DFT results

Within PET-OMAD-S (machine-learned potential), Sn3SiGe in R3m is found to have a formation energy of 0.08 eV/atom.

GaAl3N2P2 in P3m1 was studied in PET-OMAD-S (machine-learned potential), where its formation energy equals -0.54 eV/atom.

InGa2P2Sb in Imm2 was studied in DFT-HSE06, where its formation energy equals -0.30 eV/atom.

Within MACE-MPA-0 (machine-learned potential), a two-dimensional structure of Ge2O3 in R-3 (1 layer) (remark: doubtful: it includes the strain energy of another functional's geometry) is found to have a formation energy of -1.58 eV/atom.

InAl3P2Sb2 in P3m1 was studied in SCAN+rVV10 (remark: doubtful: it includes the strain energy of another functional's geometry), where its formation energy equals -0.29 eV/atom.

B1 TaC was studied in r²SCAN+rVV10 (remark: doubtful: it includes the strain energy of another functional's geometry), where its formation energy equals -0.73 eV/atom. Experiment gives TaC (Fm-3m) a formation enthalpy of -144.1 kJ/mol (compiled thermochemical value).

Within optB88-vdW, the Mo-W-Ru-Ni compound MoWRu4Ni4 in Amm2 is found to have a formation energy of 0.13 eV/atom.

Within DFT-r2SCAN, the Rh-In compound Rh2In9 in P21/c is found to have a formation energy of -0.29 eV/atom.